Simulation summary

Compound	Space group	System	Method	Remark	Result	measured
MnP-type WP	-	uniaxial strain ∥ [010]: -0.75%	MS0	-	density of states within about 0.2 eV of the Fermi energy 0.371 states/eV per atom	-
AlGa₆Sb₃As₄	Imm2, #44	-	PBEsol	-	mean atomic volume 25 Å³/atom	-
NiBaO₂	Cmcm, #63	+2.4% (100) biaxial strain	LDA	-	electron band mass 1.32 m_0	-
VMo₃Se₃Te₅	P3m1, #156	-	r²SCAN+rVV10	-	net spin moment 0.1 μB per atom	-
Ta2Zn3Al3	Pmmm	on the lattice of Hf2Zn3Al3	r2SCAN	-	mean distance to the closest neighbouring atom 2.827 angstrom; average nearest-neighbor distance at the 12-coordinate Ta site 2.841 angstrom	-
Ba2FePbO6	Fm-3m	-	PBEsol	not the ground state	net spin moment 0.3 μB per atom	-
YBaSe₂F	P4/mmm, #123	-	PBEsol	-	min. optical phonon freq. at Γ (imag. as negative) 40.47 cm^-1; average high-frequency dielectric constant 5.851; direction-averaged n(0) 2.419	-
Ti₂TaSiC₄	P3m1, #156	-4.5% (101̄0) biaxial strain	PBEsol+DMFT	-	calculated band gap Eg 0.0 eV	-
Al₅IrCoTa	P2, #3	P2-ordered	r²SCAN+rVV10	-	density of states within about 0.4 eV of the Fermi energy 0.478 states/eV per atom; E − E(Pmm2 ordering) 45.09 meV per atom	-
Ni₅PdFe₂	Pmmm, #47	-	SevenNet-0 (machine-learned potential)	-	min. optical phonon freq. at Γ (imag. as negative) 98.61 cm^-1	-
AuCuSc₃	P2/m, #10	-	r2SCAN	-	ρ_calc 6.320 g/cm3; mean distance to the closest neighbouring atom 2.791 angstrom; unit cell dimension a 5.677 angstrom; b 4.582 angstrom; unit cell dimension c 7.988 angstrom; lattice parameter β (conventional cell) 90.42 degrees	-
SnMgN₂	Cm, #8	-	evGW0@r²SCAN	-	calculated direct gap Eg,dir 1.840 eV	SnMgN2 (alloy, Fm-3m): band gap 2.3 eV
SnCuAg	I4/mmm, #139	-	MS-PBEl	-	density of states within about 0.2 eV of the Fermi energy 0.316 states/eV per atom	-
Pt₂SnSeS₂	C2/m, #12	-	r²SCAN+rVV10	-	E_form -0.5 eV atom⁻¹	-
Ag3POS3	Cm	on the lattice of Ag3POSe3	PBEsol	-	calculated direct gap Eg,dir 1.379 eV	-
RuTlCsF₆	F4̄3m, #216	-	PBEsol	-	E_form -2.1 eV atom⁻¹	-